Crystal	Space group	System	Theory	Remark	Result	measured
AlInSrTe₄	-	(100) film, approximately 12 Å thick, indexed in the ordered unit cell, with Se on the outermost Te sites	DFT-LDA	-	electron affinity 4.54 eV	-
Ca₂CdO₃	#164	(10-10) facet, 8.8 Å thick film	MACE-MPA-0 (machine-learned potential)	-	surface energy per unit area 1.74 J/m²	-
AgAlZr₂	#139	(100) facet, 6.4 Å thick film	GGA-PBEsol	-	surface energy per unit area 1.69 J/m²	-
CoPS (cobalt phosphosulfide)	#14	-	GGA-PBEsol	-	minimum optical phonon frequency ω_min at the Γ point (imaginary modes negative) 176.9 1/cm	-
CsScCdCl6	P312	neutral Cd-on-Cl antisite, 27-atom cell, from the pure elements	GGA-PBEsol	-	E_f 4.27 eV	-
GeNi₃S₄	#121	Sb_{Ni} (site 1 of 2), site fraction 1/12	GGA-PBEsol	-	substitutional energy 1.93 eV	-
InS₂SeY₄	#119	-	HSE	-	atomic volume 24.0 Å3/atom	-
CaMgNi₃O₈	#8	-	GGA-PBEsol	doubtful	electron band mass 2.00 m_0	-
BFe₂Rh₆	#225	(111) facet, 8.9 Å thick film	HSE	-	calculated bandgap 0.00 eV	-
ilmenite-type zinc metasilicate	-	(11-20) facet, 4.8 Å thick film	r²SCAN	-	surface energy per unit area 1.30 J/m²	-
zinc silicate-V	#74	B_{Si}, site fraction 1/4	DD-r²SCANH	doubtful	total spin moment per cell 1 μB	-
CdMgTe₂	#31	Mg_{Cd}⁰, periodic cell with 32 atoms	r²SCAN	-	average outward displacement of the defect's nearest neighbors -0.038 angstrom; greatest distance moved by any host atom 0.043 angstrom	-
CoCu2Al	C2/m	-	GGA-PBEsol	-	E_form -0.13 eV per atom	-
Ba₂InO₆Re	#225	-	HSE	-	largest local spin magnetic moment μ_spin 1.619 μB	-
calcite-type iron borate	-	-	r²SCAN+rVV10	-	largest local spin magnetic moment μ_spin 3.932 μB	ordered moment = 4.7 μB (for Fe, at 77 K)
YClBr2	C2/m	sheet, 3 layers	HISS	-	calculated smallest direct gap 5.785 eV	-
In₂OY₄	#11	-	r²SCAN	-	calculated bandgap 0.00 eV	-
Cr₅Se₈Tl	#2	vanadium-on-Cr substitution (site 1 of 3), site fraction 1/10	HSE	-	calculated widest band gap in the vicinity of the Fermi level 1.036 eV; calculated occupied-unoccupied gap 1.036 eV; total spin moment per cell 29 μB; largest local spin magnetic moment μ_spin 3.166 μB	-
ZrNbMoIr	F-43m	-	r²SCAN+SOC	-	density of states N(E) averaged over approximately EF ± 0.4 eV 0.412 states/eV per atom	-
Ba2LaTaO6	R-3	neutral O interstitial, 30-atom cell, from the pure elements	GGA-PBEsol	-	E_f 0.52 eV	-
Ga2AlP3	Cm	-	DD-r²SCANH	-	calculated widest band gap in the vicinity of the Fermi level 2.426 eV; calculated occupied-unoccupied gap 2.426 eV	-
ZrMo₂O₈ (zirconium molybdate)	#15	-	MS0	-	calculated bandgap 3.28 eV	-
HfO₈Si₃	#71	-	SevenNet-l3i5 (machine-learned potential)	-	atomic volume 9.2 Å3/atom	-
Cs₂O₃S	#164	-	HSE	-	atomic volume 24.0 Å3/atom	-
Al₂GaInS₆	#146	-	PET-OMat-S (machine-learned potential)	-	incompressibility 84 GPa	-
Ni₃P (trinickel phosphide)	-	(001) film, thickness t ≈ 10 Å	TM	-	work function φ 4.21 eV	-
NOY₂	#166	C_{N}, site fraction 1/7	DFT-LDA	-	density of states N(E) averaged over approximately EF ± 0.4 eV 0.241 states/eV per atom	-
La3Ga3Al	P-1	-	HISS	-	density of states N(E) averaged over approximately EF ± 0.4 eV 0.419 states/eV per atom	-
orthorhombic copper germanate	-	-	PBEsol+D3(BJ)	doubtful: it includes the strain energy of another functional's geometry	E_form -1.16 eV per atom	-
VSe₂ (vanadium diselenide)	#12	-	r²SCAN+D3(BJ)	-	density of states N(E) averaged over approximately EF ± 0.4 eV 0.586 states/eV per atom	-
low-pressure magnesium boron nitride	-	As_{B}, site fraction 1/8	DFT-LDA	-	calculated widest band gap in the vicinity of the Fermi level 0.783 eV; calculated occupied-unoccupied gap 0.783 eV	-
1T-PtS2	P-3m1	Pd substituting for Pt, 5.56% Pd	HSE06+D3(BJ)	doubtful: it relaxed to a cell whose proportions differ from the given one's by over 8%	calculated widest band gap in the vicinity of the Fermi level 0.392 eV; calculated occupied-unoccupied gap 0.392 eV	undoped PtS2 (P-3m1): band gap = 0.95 eV